L12 ZnPt3 (Pm-3m): calculated and measured properties

Lattice constant a: calculated: LDA 3.844 Å; PBEsol 3.875 Å; r²SCAN 3.895 Å; PBE 3.928 Å | measured: 3.89 Å (L1_2, stable below about 800 C); 3.893 Å (L1_2, below about 800 C)
Volume: calculated: r²SCAN 14.78 Å³/atom; MACE-MPA-0 (machine-learned potential) 15.14 Å³/atom; PBE+rVV10L 15 Å³/atom; optB88-vdW 15.3 Å³/atom; PET-MAD-S 1.6 (machine-learned potential) 14.77 Å³/atom; PBEsol 14.54 Å³/atom; SevenNet-l3i5 (machine-learned potential) 15.24 Å³/atom; AM05 14.45 Å³/atom; rev-vdW-DF2 15.01 Å³/atom; HSE06 14.72 Å³/atom; LDA 14.2 Å³/atom; PBE 15.16 Å³/atom; TM 14.52 Å³/atom; SevenNet-0 (machine-learned potential) 15.31 Å³/atom | measured: 14.75 Å³/atom (diffraction)